Calculated properties

AlSb (F-43m), +3% uniaxial strain along [001], other dimensions held
functional: DFT (PBEsol)
remark: doubtful
static dielectric constant ε_0: 14
lab value: unstrained AlSb (F-43m): static permittivity 12.04